{"formula": "monoclinic Pd3Au8", "sg": "C2/m", "xc": "DFT (r2SCAN)", "formation energy from the elements [eV/atom]": -0.1}
{"formula": "tetragonal BaIn6Pb2", "sg": "P4/mmm", "xc": "DFT-PBEsol", "computed bandgap energy [eV]": 0.0}
{"formula": "tetragonal Ag7Cu", "sg": "I4/mmm", "xc": "rev-vdW-DF2", "remark": "doubtful: it includes the strain energy of another functional's geometry", "formation energy from the elements [eV/atom]": 0.0}
{"formula": "cubic SrGa6", "sg": "Pm-3m", "xc": "DFT (LDA)", "formation energy from the elements [eV/atom]": 0.1}
{"formula": "BaSi7P10", "sg": "P1", "case": "-0.8% biaxial strain in the (001) plane", "xc": "PBE0", "computed Eg^dir [eV]": 2.136}
{"formula": "Pb2SeBr2", "sg": "R-3m", "xc": "DFT (LDA)", "remark": "doubtful: it includes the strain energy of another functional's geometry", "formation energy from the elements [eV/atom]": -1.0}
{"formula": "MnNi6In", "sg": "P4/mmm", "xc": "DFT-PBEsol", "formation energy from the elements [eV/atom]": -0.1}
{"formula": "trigonal InGaP2", "sg": "P3m1", "case": "under biaxial strain of +1.5% in the (0001) plane", "lab value": "InGaP2 (alloy, F-43m): electron mass 0.092 m_e (film, optically detected cyclotron resonance)", "xc": "DFT-PBEsol", "effective mass of electrons [m_0]": 0.08}
{"formula": "triclinic C9H7As3", "sg": "P-1", "case": "pressurized to 1 GPa", "xc": "r²SCAN+D3(BJ)", "longest center-to-vertex distance in the H coordination polyhedron [Å]": 1.089, "ΔV/V [%]": -9.891}
{"formula": "rhombohedral Hf2V3Cu", "sg": "R-3m", "xc": "DFT-PBEsol", "DOS near EF (about ±0.2 eV) [states/eV per atom]": 1.101}
{"formula": "rhombohedral Ga3AlBP5", "sg": "R3m", "xc": "GFN1-xTB (tight binding)", "Hill shear modulus [GPa]": 38.65, "isotropic Young's modulus in the Voigt–Reuss–Hill (VRH) scheme [GPa]": 99.89, "second-order elastic constant C11 [GPa]": 129.6, "second-order elastic constant C12 [GPa]": 61.61, "second-order elastic constant C13 [GPa]": 43.85, "second-order elastic constant C33 [GPa]": 164.3}
{"formula": "tetragonal LaKF4", "sg": "P4/mmm", "xc": "DFT (r2SCAN)", "compression modulus [GPa]": 60}
{"formula": "tetragonal NaF5", "sg": "I4_1/amd", "case": "pressurized to 20 GPa", "xc": "evGW0@PBEsol", "strong-absorption onset (α = 10 μm⁻¹) [eV]": 1.567, "R(589 nm) [%]": 86.00, "refractive index n (λ = 589 nm)": 2.216, "589 nm extinction coefficient": 7.278, "refractive index n (λ = 193 nm)": 0.255, "193 nm extinction coefficient": 0.519}
{"formula": "La2Ag3Au", "sg": "Pmm2", "xc": "SevenNet-0 (machine-learned potential)", "remark": "without LO-TO splitting", "top zone-centre optical mode [cm-1]": 147}
{"formula": "high-temperature hexagonal BaAl2O4", "case": "uniaxial strain ε = -1.2% along [0001]", "lab value": "unstrained BaAl2O4 (P6322): volume 14.88 Å³/atom (diffraction)", "xc": "rigid-ion Morse (force field)", "V/N [Å3/atom]": 15}
{"formula": "tetragonal V6MoFe", "sg": "P4/mmm", "xc": "RPA@r²SCAN", "formation energy from the elements [eV/atom]": -0.1}
{"formula": "Cu3NbS4", "sg": "P-43m", "case": "on the lattice of Cu3VS4", "xc": "hybrid DFT (HSE06)", "computed Eg^dir [eV]": 3.113}
{"formula": "HfPt2Al", "sg": "Fm-3m", "xc": "HSE12s", "V/N [Å3/atom]": 17}
{"formula": "Al2VCr2N5", "sg": "R3m", "xc": "DFT (r2SCAN)", "remark": "doubtful", "DOS near EF (about ±0.2 eV) [states/eV per atom]": 0.133, "DOS spin polarization near EF [%]": -99.96, "highest spin magnetic moment among all atomic sites [μ_B]": 2.839}
{"formula": "orthorhombic Nb5Pd", "sg": "Cmmm", "xc": "SevenNet-0 (machine-learned potential)", "formation energy from the elements [eV/atom]": -0.1}
{"formula": "tetragonal Ta2Cu3", "sg": "I4/mmm", "xc": "PET-OMat-S (machine-learned potential)", "V/N [Å3/atom]": 14}
{"formula": "tetragonal Pd2AuMg", "sg": "P4_2/mmc", "xc": "SCAN", "DOS near EF (about ±0.4 eV) [states/eV per atom]": 0.285}
{"formula": "trigonal Mn2Ga2Si", "sg": "P-3m1", "case": "under biaxial strain of -2% in the (0001) plane", "xc": "DFT-PBEsol", "V/N [Å3/atom]": 13}
{"formula": "trigonal LaAuZnAs2", "sg": "P3m1", "xc": "DFT (r2SCAN)", "V/N [Å3/atom]": 23}